Computed values

trigonal SnO$_2$(0001) surface (space group P3$_2$21), 8.3 Å thick film / MS2 / ionization energy: 7.58 eV [expt.: SnO2 (rutile, P42/mnm): ionisation energy 8.5 eV]
hexagonal TaGeC$_2$(10$\bar{1}$0) surface (space group P6$_3$mc), 8.4 Å thick film / DFT-LDA / average distance from each atom to its closest neighbor: 1.961 Å / slab thickness d between the centres of the outermost atoms: 7.082 Å / closest atom–atom distance: 1.884 Å
orthorhombic Ag$_2$CuAl$_2$(0 1 0) surface (space group Immm), 7.8 Å thick film / DFT (PBE) / work function: 4.28 eV
Zn6P3I2Br (space group P31m) / DFT (PBEsol) / m$_e$*: 0.18 m0